{"compound": "rhombohedral Sc₂GeS", "space_group": "R-3m, No. 166", "method": "PBEsol", "volume [Å³/atom]": 18.6}
{"compound": "tetragonal HfSe", "space_group": "I4₁md, No. 109", "method": "r2SCAN+rVV10", "volume [Å³/atom]": 19.2}
{"compound": "Bi2Te3SeCl8", "space_group": "P1", "method": "HSE06+D3", "volume [Å³/atom]": 33.4}
{"compound": "tetragonal Nb₂ZrN", "space_group": "P4/nmm, No. 129", "method": "PBEsol", "volume [Å³/atom]": 15.0}
{"compound": "monoclinic Ga₅InP₄As₂", "space_group": "Cm, No. 8", "method": "r²SCAN", "volume [Å³/atom]": 22.0}
{"compound": "LiNbO3-type MgTiO3", "space_group": "R3c", "method": "MACE-MPA-0+D3(BJ) (machine-learned potential)", "volume [Å³/atom]": 10.3, "measured": "MgTiO3 (R-3): volume = 10.25 Å³/atom (diffraction)"}
{"compound": "trigonal Zn₄Au₃Rh₂", "space_group": "P-3m1, No. 164", "method": "PBEsol", "volume [Å³/atom]": 14.5}
{"compound": "tetragonal Pt₆ScMg", "space_group": "P4/mmm, No. 123", "method": "HSEsol", "volume [Å³/atom]": 15.0}
{"compound": "tetragonal Ga₄RhLaGe₂", "space_group": "P4/mmm, No. 123", "method": "HSE06", "volume [Å³/atom]": 19.0}
{"compound": "Mg2Cd2Hg4Te3Se5", "space_group": "I4mm", "method": "PET-OMat-S (machine-learned potential)", "volume [Å³/atom]": 25.6}
{"compound": "Al3GaGe2O10", "space_group": "Pnn2", "method": "r²SCAN", "volume [Å³/atom]": 11.6}
{"compound": "monoclinic SrGe₂IBr₅", "space_group": "Cm, No. 8", "method": "r2SCAN+rVV10", "volume [Å³/atom]": 33.1}
{"compound": "orthorhombic CuSr₂PAs", "space_group": "Cmc2₁, No. 36", "method": "PBEsol", "volume [Å³/atom]": 25.5}
{"compound": "CsH", "space_group": "P63/mmc", "method": "r²SCAN", "volume [Å³/atom]": 31.5, "measured": "CsH (Fm-3m): volume = 32.40 Å³/atom (diffraction)"}
{"compound": "WCo", "space_group": "R-3m", "method": "CHGNet 0.3.0 (machine-learned potential)", "volume [Å³/atom]": 13.7}
{"compound": "trigonal In₆As₅P", "space_group": "P31m, No. 157", "method": "GFN1-xTB (tight binding)", "volume [Å³/atom]": 27.8}
{"compound": "monoclinic NiCoSi₂", "space_group": "P2₁, No. 4", "method": "MACE-MPA-0 (machine-learned potential)", "volume [Å³/atom]": 10.9}
{"compound": "LaNiBN", "space_group": "P4/nmm", "method": "PBEsol", "volume [Å³/atom]": 12.6, "measured": "volume = 13.29 Å³/atom (diffraction)"}
{"compound": "orthorhombic GaCu₂Y₂", "space_group": "Cmmm, No. 65", "method": "PET-OMat-S (machine-learned potential)", "volume [Å³/atom]": 20.0}
{"compound": "tetragonal PdTa₅", "space_group": "P4/mmm, No. 123", "method": "r²SCAN", "volume [Å³/atom]": 17.5}
{"compound": "tetragonal ordered CdS₀.₅Te₀.₂₅Se₀.₂₅", "space_group": "I-4, No. 82", "method": "Stillinger-Weber (force field)", "volume [Å³/atom]": 27.6}
{"compound": "trigonal CoV₂BaO₈", "space_group": "P-3, No. 147", "method": "r²SCAN", "volume [Å³/atom]": 14.8}
{"compound": "Cs2PuO2Br4", "space_group": "C2/m", "method": "PBEsol", "volume [Å³/atom]": 31.9}
{"compound": "orthorhombic PtCoNb₂Ge₂", "space_group": "Pmc2₁, No. 26", "method": "SevenNet-l3i5 (machine-learned potential)", "volume [Å³/atom]": 15.3}
{"compound": "tetragonal TlLi₂AsSe₄", "space_group": "I-42m, No. 121", "method": "r²SCAN", "volume [Å³/atom]": 25.7}
{"compound": "orthorhombic TlI₃", "space_group": "Pnma, No. 62", "method": "SevenNet-l3i5 (machine-learned potential)", "volume [Å³/atom]": 44.0}
{"compound": "orthorhombic ZnPd₃Ca₄", "space_group": "Pmm2, No. 25", "method": "r²SCAN", "volume [Å³/atom]": 24.1}
{"compound": "cubic RhZrAs", "space_group": "F-43m, No. 216", "method": "PET-OMat-S (machine-learned potential)", "volume [Å³/atom]": 18.9}
{"compound": "cubic TiBaF₆", "space_group": "Fm-3m, No. 225", "method": "r²SCAN", "volume [Å³/atom]": 22.3}
{"compound": "HfTe", "space_group": "P4/nmm", "method": "BEEF-vdW", "volume [Å³/atom]": 26.0}
{"compound": "TaNbW6", "space_group": "Pmmm", "method": "PET-OMat-S (machine-learned potential)", "volume [Å³/atom]": 16.6}
{"compound": "orthorhombic Ag₃Cu₂Sc", "space_group": "Imm2, No. 44", "method": "PBEsol", "volume [Å³/atom]": 15.8}